In experiments on Lu2CaS4 (Yb3S4 type, Pnma), the density is 5.43 g/cm³ (X-ray density, X-ray diffraction). Calculations on Lu2CaS4 [#227] with DFT-PBE yield a calculated density of 4.737 g cm⁻³, a mean nearest-neighbour (NN) spacing of 2.696 Å, a unit cell dimension a of 11.33 Å and a ⟨d_NN⟩ (Ca site, 4-fold coordination) of 2.695 Å.

With DFT-PBEsol, we obtain for ZrTi2N3 [#139] a volume per atom of 10.3 Å^3/atom.

With DFT (LDA), we obtain for K2Ca2AsBi [#99] a G_H of 10.64 GPa, a Hill-averaged Young's modulus of 27.48 GPa, an elastic constant C11 of 44.28 GPa, an elastic constant C12 of 3.96 GPa and an elastic constant C13 of 16.04 GPa.

Calculations on Y2CoIn8 [#123] with r2SCAN+rVV10 yield a volume per atom of 22.6 Å^3/atom.

Calculations on α-Pt2Si (+0.5% uniaxial strain along [001]) with DFT-PBE yield a density of states within about 0.2 eV of the Fermi energy of 0.251 states/eV per atom, an average Fermi velocity of 10.57 10⁵ m/s, a strain energy E_s of 0.215 meV per atom and a uniaxial stress (+ tensile, − compressive) of 0.854 GPa.

Calculations on ordered W0.5Mo0.5Se1.5Te0.5 [#156] (-2.25% uniaxial strain along [1-100], other dimensions held) with PET-OMat-S+D3(BJ) (machine-learned potential) (remark: without LO-TO splitting) yield a highest phonon wavenumber at q = 0 (without LO–TO splitting) of 345 cm-1.

Calculations on LaYAl2O6 [#155] with LAK (remark: doubtful) yield a harmonic mean of the directional hole effective masses of 1.722 m0.

With DFT (r2SCAN), we obtain for WS3 [#221] (+2.4% biaxial strain in the (111) plane) a unit cell dimension a of 4.698 Å, a calculated density of 4.492 g cm⁻³, a mean nearest-neighbour (NN) spacing of 2.349 Å, a smallest first-neighbour distance of tungsten of 2.349 Å, a longest W bond length in the first coordination shell of 2.349 Å and a lattice strain perpendicular to the (111) planes of -2.841 %.

With PBE+D3(BJ), we obtain for La5AgPb3 [#193] (+2.4% biaxial strain in the (10-10) plane, other dimensions held) (remark: doubtful) a density of states within about 0.4 eV of the Fermi energy of 0.962 states/eV per atom.

Calculations on CaZnO2 [P3m1] (at 0.5 GPa) with HSE06@PBE yield a calculated band-gap energy of 3.14 eV.

When BaO2 (I4/mmm) is measured, a = 3.811, c = 6.822 Å (diffraction) and the density is 5.43 g/cm³ (tetragonal). With DFT-PBE, we obtain for CaC2-type BaO2 a unit cell dimension a of 3.835 Å, a lattice parameter c of 6.919 Å, a calculated density of 5.527 g cm⁻³, a mean nearest-neighbour (NN) spacing of 1.903 Å, a smallest first-neighbour distance of barium of 2.710 Å and a longest Ba bond length in the first coordination shell of 2.813 Å.

Calculations on MgZnO2 [Pmn21] (+2% uniaxial strain along [010]) with DFT-PBE yield a volume per atom of 12.9 Å^3/atom.

Calculations on CrTi2HfN4 [#47] (+1% biaxial strain in the (001) plane) with DFT-PBEsol yield a volume per atom of 9.8 Å^3/atom.

With CHGNet 0.3.0 (machine-learned potential), we obtain for ScInAl2N4 [P3m1] (-3% biaxial strain in the (10-10) plane, other dimensions held) a strain energy E_s of 26.03 meV per atom and an avg. in-plane stress (+ = tension) of -11.68 GPa.

With SCAN, we obtain for PtAuSi2 [#11] a density of states within about 0.2 eV of the Fermi energy of 0.288 states/eV per atom.

With DFT-PBEsol, we obtain for SnGe9Si2 [#156] (+1.2% biaxial strain in the (0001) plane) a strain energy E_s of 3.070 meV per atom and an avg. in-plane stress (+ = tension) of 1.782 GPa.